Computed values

Within rev-vdW-DF2, TaFeTe3 (space group P2_1/m, no. 11) is found to have an average spacing between neighboring layers of 6.875 Å.
TaGeSb (space group P4/nmm) was studied in HSE, where its computed bandgap energy equals 0.00 eV.
Within HISS, a (101)-oriented surface of CoTa4Si (space group P4/mcc, no. 124) (7.7 Å film) is found to have a DOS within ~0.2 eV of EF of 0.541 states/eV per atom.
A slab cut parallel to the (010) plane of lead(IV) sulfide (about 10 Å thick, with Mn for the outermost Pb) was studied in rMS-RPBEl, where its net magnetic moment μ equals 1.10 Bohr magnetons per atom.
Lead on the silver site in CuAgYCa (space group F-43m, no. 216) (1 in 8) was studied in r²SCAN, where its DOS within ~0.4 eV of EF equals 0.638 states/eV per atom.
Within OFR2, a neutral H interstitial in Cu5AlP (space group P4/mmm) (28-atom cell, from the pure elements) (remark: doubtful: it includes the strain energy of another functional's geometry) is found to have an E_form of 0.41 eV.
Within r²SCAN+rVV10, ruthenium on the zirconium site in monoclinic zirconia (25% Ru) is found to have a total magnetic moment per cell of 2 μB and a largest atomic spin magnetic moment of 1.251 μB.
Within r²SCAN, Al substituting for Si in Pt3Si (space group Pnma) (1 in 8) is found to have a substitutional energy of -0.59 eV.
PdFr2Sb (space group Amm2, no. 38) was studied in PET-MAD-S 1.6 (machine-learned potential), where its atomic volume equals 41.3 Å3/atom.
Within r²SCAN, ordered In0.5Ga0.5Te0.5S0.5 (space group Ima2, no. 46) is found to have a volumetric mass density of 5.191 g/cm³, a ⟨dNN⟩ of 2.604 Å, a lattice constant a of 6.346 Å, a lattice constant b of 8.395 Å, a cell length c of 8.267 Å and a mean Te–neighbor distance (2 nearest neighbors) of 2.649 Å.
A neutral tantalum-on-molybdenum antisite (next to 4 Mo and 4 Nb) in ordered Ta0.5Nb0.5Mo (space group Pmmm, no. 47) (32-atom cell, from the pure elements) was studied in r²SCAN, where its E_form equals 0.00 eV.
Within r²SCAN, double perovskite RhZnLa2O6 is found to have a largest atomic spin magnetic moment of 0.565 μB.
Lanthanum on the scandium site in Zn2AgSc (space group Fm-3m, no. 225) (1 in 8) was studied in r²SCAN, where its substitutional energy equals 0.69 eV.
Antimony on the selenium site (site 2 of 2) in a sheet of ordered MoS1.25Se0.5Te0.25 (1 in 8) was studied in r²SCAN+rVV10, where its total magnetic moment per cell equals 1 μB and its largest atomic spin magnetic moment equals 0.210 μB.
The (110) surface of half-Heusler LiZnAs (space group F-43m) (16.6 Å film) was studied in HISS+SOC, where its IP equals 4.54 eV.
Within HSE, a (110)-oriented surface of ordered Mg0.5Zn0.5Hf0.5Zr0.5 (space group P4mm, no. 99) (8.7 Å film) (remark: doubtful: it includes the strain energy of another functional's geometry) is found to have a γ_surf of 1.51 J m-2.
Experiment gives bulk CdBa2TeO6 (I4/m) a band gap of 3.3 eV (powder, diffuse reflectance). A (110)-oriented surface of double perovskite CdBa2TeO6 (11.8 Å film) was studied in GGA-PBEsol, where its computed bandgap energy equals 0.92 eV.
Within r²SCAN, AlAgSeSO8 (space group Cm, no. 8) is found to have an electron effective mass of 0.58 m_0.
GaPd2Y (space group Pnma, no. 62) was studied in PET-OMAD-S (machine-learned potential), where its formation energy from the elements equals -0.91 eV atom⁻¹.
H substituting for O (site 2 of 2) in YBiV2O8 (space group I-4m2) (12.5% H) was studied in r²SCAN (remark: doubtful: differences from other cells or methods may come from unequal k-meshes, smearings or other settings), where its largest atomic spin magnetic moment equals 0.695 μB.
Within PBEsol+DMFT, AlCoMn2 (space group F-43m, no. 216) is found to have a maximum long-time d-shell magnetic moment in the paramagnetic phase of 3.166 μB and a max. d-shell μ_inst of 3.420 μB.
A (100)-oriented surface of dizirconium silicide (space group I4/mmm, no. 139) (5.8 Å film) was studied in GGA-PBEsol, where its γ_surf equals 2.03 J m-2.
Within GGA-PBEsol, a (11-20)-oriented surface of IrBa (space group P6_3/mmc, no. 194) (7.9 Å film) is found to have a WF of 2.72 eV.
Within r²SCAN+D3(BJ)-ATM, bismuth niobate (space group P-1, no. 2) is found to have a formation energy from the elements of -2.32 eV atom⁻¹.
A neutral Te-on-Se antisite (site 2 of 5) in Cd3Zn3Se5Te (space group Cm) (36-atom cell, from the pure elements) was studied in r²SCAN, where its E_form equals 0.69 eV.
Lead on the vanadium site (site 2 of 2) in MoTiV2S8 (space group Pmm2, no. 25) (1 in 4) was studied in rVV10, where its substitutional energy equals 5.20 eV.
Cadmium on the zinc site in ordered ZnSnAs1.5Sb0.5 (space group C2, no. 5) (1 in 8) was studied in PBEsol+D3 (remark: doubtful: it includes the strain energy of another functional's geometry), where its substitutional energy equals 0.22 eV.
Gallium on the zinc site in ZnIr2Hf (space group Fm-3m, no. 225) (1 in 8) was studied in SevenNet-l3i5 (machine-learned potential), where its substitutional energy equals 0.00 eV.
A slab cut parallel to the (010) plane of AgPd5 (about 12 Å thick, with Ni for the outermost Pd) was studied in GGA-PBEsol, where its net magnetic moment μ equals 0.38 Bohr magnetons per atom.
Within GGA-PBEsol, a (110)-oriented surface of Ga2AuRhSr (space group P4/nmm, no. 129) (4.4 Å film) is found to have a WF of 3.88 eV.
Sc3LuC3 (space group Cc, no. 9) was studied in HSE, where its bulk modulus K equals 113 GPa.
A (11-20)-oriented surface of lead metastannate (space group R-3c, no. 167) (11.6 Å film) was studied in GGA-PBEsol, where its γ_surf equals 1.10 J m-2.